Calculated properties

| compound | symmetry | theory | result | experiment |
|---|---|---|---|---|
| CaInPt | Pnma | GGA-PBE | volume 22.9 Å³/atom | volume 22.16 Å³/atom (diffraction) |
| F2FeO3 | P63/mmc | HSE06 | computed band gap 1.07 eV | - |
| Cs4Ni3O8Pt | Amm2 | r²SCAN | density 4.74 g/cm³; energy above competing phases 19 meV/atom; cohesive energy 4.07 eV/atom | - |
| CoNiSi2W2 | Ama2 | r²SCAN | bulk modulus 298 GPa | - |